Task: estimate the DFT (r2SCAN) result for Mg$_4$ZrAg$_5$ in #123.
Answer: volume 18.3 Å³ per atom

Task: estimate the EAM (force field) result for Ti$_3$Co$_2$Cu$_2$Al in #25.
Answer: volume 14.4 Å³ per atom

Q: What does DFT (PBEsol) give for Hf$_3$Rh$_2$PdAl$_3$ in #189?
A: The volume is 16.7 Å³ per atom.

Q: What does DFT (r2SCAN) give for Nb$_3$VO$_{10}$ in #1 (+0.8% biaxial strain in the (001) plane)?
A: The volume is 11.7 Å³ per atom.

Q: What does hybrid DFT (HSE06) give for PbAg$_2$GeO$_4$ in #23 (at 16 GPa) (remark: doubtful)?
A: The volume is 13.0 Å³ per atom.

Q: What does DFT (PBEsol) give for RbLuS$_2$ in #194?
A: The volume is 25.3 Å³ per atom.
When RbLuS2 (R-3m) is measured, the volume is 26.25 Å³/atom (293 K, diffraction).

Q: What does hybrid DFT (HSE06) give for In$_2$B$_2$NAs$_3$ in #38 (at 6 GPa)?
A: The volume is 16.2 Å³ per atom.

Task: estimate the SevenNet-0 (machine-learned potential) result for Pt$_4$Co$_4$Ga in #139.
Answer: volume 13.6 Å³ per atom